According to DFT-LDA, the (11-20) face of trigonal NiTeSe (P3m1, No. 156) (3.7 Å thick) has an ionization potential of 4.60 eV.
According to PBE0@PBE, the (11-20) face of trigonal AlYN2 (P3m1, No. 156) (3.4 Å thick) has an ionization potential of 4.84 eV.
At the PW91 level, the (001) surface of ZnP2O6 (C2/c) (9.5 Å film) shows an ionization potential of 7.13 eV.
According to r²SCAN, the (100) surface of Ga5P2As3 (Imm2) (3.9 Å film) has an ionization potential of 5.61 eV.
According to PBE+D3(BJ), a nanosheet of hexagonal In2SeS (P6_3mc, No. 186) (2 ML) (remark: doubtful) has an ionization potential of 5.71 eV.
At the HSE06@PBE level, a nanosheet of orthorhombic indium monobromide (Cmcm, No. 63) (2 ML) shows an ionization potential of 4.74 eV.
At the PBE+D3(BJ) level, the (10-10) face of aluminium nitride (5.4 Å thick) shows an ionization potential of 5.64 eV. In the lab, AlN (P63mc) shows an ionisation energy of 9.5 eV (air-exposed epitaxial film, unchanged after sputter and anneal, synchrotron ARUPS).
According to PBE+D4, the (110) face of gallium(III) phosphide (5.8 Å thick) has an ionization potential of 5.38 eV. Experimentally, it has an ionisation energy of 6.01 eV ((110) face).
According to GGA-PBEsol, the (10-10) face of rhombohedral InScF6 (R-3, No. 148) (8.1 Å thick) (remark: doubtful: the cells may differ in a second way, such as a distortion that only some of them made, so their differences needn't come from the stated change) has an ionization potential of 9.16 eV.
According to GGA-PBEsol, a nanosheet of GST-124 has an ionization potential of 4.83 eV.
At the HSE06@PBE level, the (11-20) face of trigonal Zn4SSe2Te (P3m1, No. 156) (10.0 Å thick) shows an ionization potential of 5.85 eV.
At the vdW-DF-cx level, the (010) face of monoclinic Ga4As3Sb (Cm, No. 8) (6.1 Å thick) shows an ionization potential of 5.11 eV.
According to HSE, the (11-20) surface of Sn2GeSeTe2 (P3m1) (4.3 Å film) has an ionization potential of 5.12 eV.
At the PBE+D3(BJ) level, a nanosheet of monoclinic Sb4SeSTe4 (Pm, No. 6) (2 ML) (remark: doubtful) shows an ionization potential of 4.77 eV.
At the GGA-PBE level, the (110) face of orthorhombic tridymite (silicon dioxide) (C222_1, No. 20) (4.4 Å thick) shows an ionization potential of 8.34 eV. In the lab, SiO2 (amorphous) shows an ionisation energy of 9.4 eV.
According to GGA-PBEsol, a sheet of HfPtSSe3 (Cm) (1 layer) (remark: doubtful) has an ionization potential of 5.33 eV.
According to DFT-LDA, a nanosheet of trigonal HfSSe (P3m1, No. 156) (5 ML) (remark: doubtful) has an ionization potential of 5.70 eV.
At the HSE level, the (11-20) face of rhombohedral Al4GaSb5 (R3m, No. 160) (8.7 Å thick) shows an ionization potential of 5.20 eV.
According to GGA-PBE, the (100) surface of TiSiO4 (C2/m) (8.9 Å film) has an ionization potential of 5.81 eV.
According to RPBE, the (11-20) surface of Si2CGe (P3m1) (3.5 Å film) has an ionization potential of 4.66 eV.
According to GGA-PBEsol, the (0001) face of trigonal stannic oxide (P3_221, No. 154) (6.3 Å thick) has an ionization potential of 7.77 eV. In the lab, SnO2 (P42/mnm) shows an ionisation energy of 8.6 eV.
At the GGA-PBE level, the (110) face of tetragonal tin(IV) sulfide (I-42d, No. 122) (13.0 Å thick) shows an ionization potential of 6.57 eV. As measured, SnS2 (P-3m1) has an ionisation energy of 6.44 eV (single crystal, 300 K, slight surface contamination, possible band bending, XPS).
According to LAK, the (11-20) face of trigonal GaInAs2 (P3m1, No. 156) (8.3 Å thick) has an ionization potential of 5.39 eV.
According to LAK, the (11-20) surface of Y2ScAlO6 (P-6m2) (5.3 Å film) has an ionization potential of 5.13 eV.
According to HSE06@PBE, a sheet of Ga2TeSe (R3m) (3 layers) (remark: doubtful) has an ionization potential of 4.80 eV.
At the DFT-LDA level, a nanosheet of alpha-stannous oxide (2 ML) shows an ionization potential of 4.77 eV. In the lab, SnO (P4/nmm) shows an ionisation energy of 4.65 eV (film, p-type, measured in air, photoelectron spectroscopy in air).
At the BLYP+D3(BJ) level, a film with its surfaces parallel to the (110) planes of aluminium arsenide (around 10 Å in thickness) shows an ionization potential of 5.01 eV.
According to HSE, the (11-20) face of trigonal Si3GeSn2 (P3m1, No. 156) (film thickness: 8.4 Å, termination: H) has an ionization potential of 5.07 eV.
According to DFT-LDA, a sheet of SiC (P-6m2) (2 layers) (remark: doubtful) has an ionization potential of 5.51 eV. As measured, SiC (phase not stated) has an ionisation energy of 6.5 eV (approximate value).
According to PBEsol+D3(BJ), the (110) surface of SrCaPCl (P4/mmm) (12.1 Å film) has an ionization potential of 3.42 eV.
At the DFT-LDA level, a nanosheet of orthorhombic chromium sulfur bromide (Pmmn, No. 59) (2 ML) shows an ionization potential of 5.93 eV.
At the GGA-PBEsol level, a film with its surfaces parallel to the (0001) planes of aluminium oxide (around 9 Å in thickness) shows an ionization potential of 6.71 eV.